{"compound": "HfTiIr4Zn2", "space_group": "I-4m2", "system": "+1.6% (001) biaxial strain, out-of-plane dimension fixed", "method": "DFT (r2SCAN)", "mean distance to the nearest neighbour [Å]": 2.686, "shortest distance from Zn to its first shell of neighbours [Å]": 2.675, "longest distance from Zn to its first shell of neighbours [Å]": 3.172}
{"compound": "UCo5Si3", "space_group": "P4/mmm", "system": "+2.25% biaxial strain in the (001) plane, other dimensions held", "method": "DFT (r2SCAN)", "remark": "doubtful", "net moment [μB/atom]": 0.45}
{"compound": "Li4MnTe4", "space_group": "I-42m", "method": "DFT (r2SCAN)", "energy of formation [eV/atom]": -0.76}
{"compound": "Ba4Ta2O9", "space_group": "P6_3/m", "method": "DFT (r2SCAN)", "theoretical band gap [eV]": 4.58}
{"compound": "CoNi4Ru2Si4", "space_group": "P3m1", "method": "PET-OMat-S (machine-learned potential)", "bulk modulus [GPa]": 206}
{"compound": "BaCoO2H", "space_group": "P4/mmm", "method": "DFT (PBEsol)", "density of states within about 0.2 eV of the Fermi level [states/eV per atom]": 0.623, "spin polarisation near the Fermi level [%]": -62.72, "shear modulus (Hill average) [GPa]": 76.96, "Young's modulus (Hill average) [GPa]": 194.0, "elastic constant C11 [GPa]": 221.9, "elastic constant C12 [GPa]": 120.2}
{"compound": "Ni2CuAl", "space_group": "P2/m", "method": "OFR2", "energy of formation [eV/atom]": -0.26, "measured": "Ni2CuAl (alloy, Pm-3m): formation enthalpy = -155.6 kJ/mol (high-temperature direct reaction calorimetry)"}
{"compound": "InAlPAs", "space_group": "Pmm2", "system": "P = 3 GPa", "method": "AM05", "mean electron mass [m_e]": 0.30}
{"compound": "ZrNbGaC", "space_group": "P-6m2", "system": "P-6m2 ordering, 0% unlike pairs", "method": "PET-OMat-S (machine-learned potential)", "energy of formation [eV/atom]": -0.65}
{"compound": "ZrGeO4", "space_group": "I-4m2", "method": "evGW0@r2SCAN", "theoretical smallest direct gap [eV]": 5.998}
{"compound": "TaPtCoZn", "space_group": "F-43m", "method": "DFT (r2SCAN)", "remark": "not the ground state", "lowest optical phonon at the zone centre (negative if imaginary) [cm⁻¹]": 151.5}
{"compound": "rubidium calcium hydride", "space_group": "Pm-3m", "system": "biaxially strained by +0.8% in the (001) plane", "method": "PBEsol+D3(BJ)", "volume [Å³/atom]": 17.3, "measured": "unstrained RbCaH3 (Pm-3m): volume = 18.80 Å³/atom (diffraction)"}
{"compound": "Sc2InGa2N5", "space_group": "C2/m", "method": "PET-OMAD-S (machine-learned potential)", "volume [Å³/atom]": 10.8}
{"compound": "W2Hf2C3", "space_group": "C2/m", "method": "DFT (LDA)", "density of states within about 0.2 eV of the Fermi level [states/eV per atom]": 0.410}
{"compound": "TaCo2Al", "space_group": "Fm-3m", "method": "DFT (PBEsol)", "net moment [μB/atom]": 0.48, "measured": "saturation moment per atom = 0.375 μB (L2_1)"}
{"compound": "LuMg2La", "space_group": "Fm-3m", "method": "DFT (r2SCAN)", "energy of formation [eV/atom]": -0.10}